First-principles data

RbCuNiF6 in F-43m was studied in r2SCAN+U, where its highest magnetic moment on any atom equals 1.63 Bohr magnetons and its saturation magnetization equals 0.00 T. Cs3Mn2F9 in C2 was studied in r2SCAN+U+rVV10 (remark: the magnetic order is undecided), where its highest magnetic moment on any atom equals 3.21 Bohr magnetons, its saturation magnetization equals 0.37 T and its min(E_non-FM) − EFM equals 0.0 meV per magnetic atom. Mn2VSbO6 in R3 was studied in DFT-r2SCAN, where its highest magnetic moment on any atom equals 4.09 Bohr magnetons, its saturation magnetization equals 0.21 T and its min(E_non-FM) − EFM equals -37 meV per magnetic atom. Within HSEsol, Rb2AgPtBr6 in P-1 is found to have a highest magnetic moment on any atom of 0.45 Bohr magnetons and a saturation magnetization of 0.00 T. YBi3Fe4O12 in Pm was studied in r2SCAN+U, where its highest magnetic moment on any atom equals 3.94 Bohr magnetons, its saturation magnetization equals 0.00 T and its min(E_non-FM) − EFM equals -197 meV per magnetic atom. FeCrVO7 in Pm was studied in DFT-PBE, where its highest magnetic moment on any atom equals 3.35 Bohr magnetons, its saturation magnetization equals 0.00 T and its min(E_non-FM) − EFM equals -48.8 meV per magnetic atom. Experimentally, BaFeO3 (cubic perovskite, Pm-3m) has a saturation moment per atom of 0.7 μB (powder, in a saturating field, magnetisation). Within r2SCAN+U, BaFeO3 in Pnnm is found to have a highest magnetic moment on any atom of 1.81 Bohr magnetons, a saturation magnetization of 0.00 T and a min(E_non-FM) − EFM of -39 meV per magnetic atom. Ti2OCl in P-3m1 was studied in r2SCAN+rVV10, where its highest magnetic moment on any atom equals 0.78 Bohr magnetons, its saturation magnetization equals 0.00 T, its absolute value of the spin polarization at EF equals 0.0 % and its min(E_non-FM) − EFM equals -51 meV per magnetic atom. Within r2SCAN+rVV10, CuCdCl4·4H2O in P-1 (remark: the magnetic order is undecided) is found to have a highest magnetic moment on any atom of 0.66 Bohr magnetons, a saturation magnetization of 0.00 T and a min(E_non-FM) − EFM of 0.0 meV per magnetic atom. VMo2S4 in C2/m was studied in DFT-r2SCAN, where its highest magnetic moment on any atom equals 2.12 Bohr magnetons, its saturation magnetization equals 0.00 T and its min(E_non-FM) − EFM equals -177 meV per magnetic atom. Within r2SCAN+rVV10, VMnAs2 in P-3m1 is found to have a highest magnetic moment on any atom of 3.52 Bohr magnetons, a saturation magnetization of 0.00 T, an absolute value of the spin polarization at EF of 0.0 % and a min(E_non-FM) − EFM of -19 meV per magnetic atom. In the lab, LuVO3 (Pnma) shows an ordered moment of 1.2 μB (single crystal, for V, single-crystal neutron diffraction and spherical neutron polarimetry). Within DFT-PBE, LuVO3 in Pnma is found to have a highest magnetic moment on any atom of 1.47 Bohr magnetons, a saturation magnetization of 0.42 T, an absolute value of the spin polarization at EF of 100 % and a min(E_non-FM) − EFM of 11 meV per magnetic atom. Experimentally, SrCoO2.5 (Ima2) has an ordered moment of 3.12 μB (for Co, give or take 0.13, the larger of two, on the octahedral site, at 10 K, by neutron diffraction, on a powder). Within r2SCAN+U, Sr2Co2O5 in Cmmm is found to have a highest magnetic moment on any atom of 2.75 Bohr magnetons and a saturation magnetization of 0.00 T. Ba3Fe2TeO9 in P63mc was studied in r2SCAN+U, where its highest magnetic moment on any atom equals 3.85 Bohr magnetons, its saturation magnetization equals 0.00 T and its min(E_non-FM) − EFM equals -235 meV per magnetic atom. Within DFT-r2SCAN, Ba2CoF6 in Fm-3m is found to have a highest magnetic moment on any atom of 2.57 Bohr magnetons, a saturation magnetization of 0.00 T and a min(E_non-FM) − EFM of -1 meV per magnetic atom. Experiment gives CaFeO3 (Pnma) an ordered moment of 3.5 μB (for Fe, the larger of two Fe moments, in a spiral model, at 15 K, by neutron diffraction, on a powder). Within DFT-r2SCAN, orthorhombic calcium ferrate(IV) (remark: the magnetic order is undecided) is found to have a highest magnetic moment on any atom of 3.46 Bohr magnetons, a saturation magnetization of 0.00 T, an absolute value of the spin polarization at EF of 0.0 % and a min(E_non-FM) − EFM of -2 meV per magnetic atom. rhombohedral titanium trifluoride was studied in DFT-r2SCAN, where its highest magnetic moment on any atom equals 0.72 Bohr magnetons, its saturation magnetization equals 0.20 T and its min(E_non-FM) − EFM equals 8 meV per magnetic atom. CoMnVO5 in C2/c was studied in r2SCAN+U (remark: the magnetic order is undecided), where its highest magnetic moment on any atom equals 3.41 Bohr magnetons, its saturation magnetization equals 0.85 T and its min(E_non-FM) − EFM equals 0.5 meV per magnetic atom. When MnAlF5 (phase not stated) is measured, the ordered moment is 4.05 μB (for Mn, 1.2 K). MnAlF5 in Cmcm was studied in DFT-r2SCAN, where its highest magnetic moment on any atom equals 4.15 Bohr magnetons, its saturation magnetization equals 0.00 T and its min(E_non-FM) − EFM equals -3 meV per magnetic atom. Within DFT-PBE, MoReFeB2 in Cmmm is found to have a highest magnetic moment on any atom of 1.73 Bohr magnetons, a saturation magnetization of 0.00 T, an absolute value of the spin polarization at EF of 0.0 % and a min(E_non-FM) − EFM of -29 meV per magnetic atom. Within DFT-PBE, Ca2MnTiO6 in P21/c is found to have a highest magnetic moment on any atom of 2.33 Bohr magnetons, a saturation magnetization of 0.00 T and a min(E_non-FM) − EFM of -28 meV per magnetic atom. Within r2SCAN+rVV10, ArOs2O6 in Fd-3m is found to have a highest magnetic moment on any atom of 0.53 Bohr magnetons, a saturation magnetization of 0.00 T, an absolute value of the spin polarization at EF of 0.0 % and a min(E_non-FM) − EFM of -31 meV per magnetic atom. Bi2ScU3Te3 in P63/mcm was studied in r2SCAN+rVV10, where its highest magnetic moment on any atom equals 2.85 Bohr magnetons, its saturation magnetization equals 0.44 T, its absolute value of the spin polarization at EF equals 80 % and its min(E_non-FM) − EFM equals 8 meV per magnetic atom. Within r2SCAN+U, LiMn2Cr3O8 in R3m is found to have a highest magnetic moment on any atom of 3.96 Bohr magnetons, a saturation magnetization of 0.56 T and a min(E_non-FM) − EFM of -10 meV per magnetic atom.